* AlAuTi (space group P-6m2): r2SCAN meta-GGA mass density 9.099 g/cc, mean nearest-neighbour distance 2.655 Å, unit-cell edge length a 4.357 Å, lattice constant c 3.018 Å, average distance from the Ti site to its 14 nearest neighbors 2.945 Å
* Cu3Au3Ga2 (space group Fmmm): r2SCAN meta-GGA mass density 12.96 g/cc, mean nearest-neighbour distance 2.719 Å, unit-cell edge length a 7.394 Å, mean bond length at the Cu site for 12-fold coordination 2.756 Å, mean bond length at the Au site for 12-fold coordination 2.756 Å
* V2Al3Fe6Si (space group Cmmm): r2SCAN meta-GGA mass density 6.776 g/cc, mean nearest-neighbour distance 2.408 Å, unit-cell edge length a 3.971 Å, lattice parameter b 11.90 Å, lattice constant c 5.663 Å, mean bond length at the Si site for 8-fold coordination 2.406 Å
* ScTaN2O (space group Ima2): DFT (PBEsol) mass density 7.827 g/cc, mean nearest-neighbour distance 2.045 Å, unit-cell edge length a 7.701 Å, lattice parameter b 5.352 Å, lattice constant c 5.558 Å, average distance from the Sc site to its 5 nearest neighbors 2.180 Å
* MgBaTe2 (space group Pnma): r2SCAN meta-GGA mass density 4.671 g/cc, mean nearest-neighbour distance 2.973 Å, unit-cell edge length a 8.256 Å, lattice parameter b 4.615 Å, lattice constant c 15.56 Å, average distance from the Te site to its 2 nearest neighbors 2.791 Å
* Mo2ZrCN2 (space group I4mm): r2SCAN meta-GGA mass density 8.034 g/cc, mean nearest-neighbour distance 2.131 Å, unit-cell edge length a 3.107 Å, lattice constant c 13.84 Å, average distance from the Mo site to its 6 nearest neighbors 2.257 Å
* bismuth oxyfluoride (space group R-3m): DFT (PBEsol) mass density 8.824 g/cc, mean nearest-neighbour distance 2.325 Å, unit-cell edge length a 3.967 Å, lattice constant c 20.21 Å, average distance from the Bi site to its 8 nearest neighbors 2.465 Å [lab value: BiOF (E0_1 type, P4/nmm): density 9.1 g/cm³]
* europium disilicide (space group P6/mmm): DFT (PBEsol) (remark: not the ground state) mass density 5.951 g/cc, mean nearest-neighbour distance 2.596 Å, unit-cell edge length a 4.055 Å, lattice constant c 4.077 Å, average distance from the Eu site to its 12 nearest neighbors 3.105 Å [lab value: a = 4.052, c = 4.482 Å (diffraction); EuSi2 (phase not stated): density 5.46 g/cm³ (298 K, tetragonal crystals)]